First-principles data

| crystal | symmetry | system | lab value | functional | remark | result |
|---|---|---|---|---|---|---|
| orthorhombic Ga2AlAs2Sb | Imm2, #44 | - | - | PET-OMAD-S (machine-learned potential) | without LO-TO splitting | highest phonon wavenumber at q = 0 (without LO–TO splitting) 349 1/cm |
| triclinic BaVO3 | P1, #1 | - | - | r2SCAN | - | max. atomic spin moment m_s 1.680 μ_B |
| monoclinic Sr2MgB2Se6 | C2/m, #12 | - | - | HSE06+D3(BJ) | - | calculated minimum direct energy gap 1.986 eV |
| δ′-NbN | P6_3/mmc, #194 | - | - | r2SCAN | - | near-Fermi-level density of states (DOS, window half-width ≈ 0.2 eV) 0.296 states/eV per atom; total-energy difference E − E_I41md 169.7 meV atom⁻¹ |
| NaCl-type LaSb | - | +2% biaxial strain in the (001) plane, other dimensions held | - | PBEsol | doubtful | near-Fermi-level density of states (DOS, window half-width ≈ 0.2 eV) 0.143 states/eV per atom |
| tetragonal Li2CaTa2O7 | I4/mmm, #139 | - | - | SevenNet-0 (machine-learned potential) | - | cell volume per atom 12.1 Å³ per atom |
| trigonal ordered SnSe1.5Te0.5 | P-3m1, #164 | - | - | r2SCAN | doubtful: it includes the strain energy of another functional's geometry | E_form -0.34 eV atom⁻¹ |
| tetragonal BiOBr | P4/nmm, #129 | +1.5% uniaxial strain along [100] | unstrained BiOBr (P4/nmm): optical gap = 2.84 eV (Tauc plot) | HSE03 | - | calculated bandgap energy 2.77 eV |
| rhombohedral ordered Hf0.25Zr0.75Se2 | R-3m, #166 | - | - | SevenNet-0 (machine-learned potential) | - | E_form -1.17 eV atom⁻¹ |
| GaN | P63/mmc | - | GaN (P63mc): volume = 11.52 Å³/atom (diffraction) | LDA | - | cell volume per atom 14.7 Å³ per atom |
| Pd | Fm-3m | - | volume = 14.71 Å³/atom (diffraction) | LDA | - | cell volume per atom 14.2 Å³ per atom |
| hexagonal CeZn5 | P6/mmm, #191 | -1.2% biaxial strain in the (11-20) plane | unstrained CeZn5 (P6/mmm): volume = 18.06 Å³/atom (diffraction) | PET-OMat-S (machine-learned potential) | - | cell volume per atom 17.6 Å³ per atom |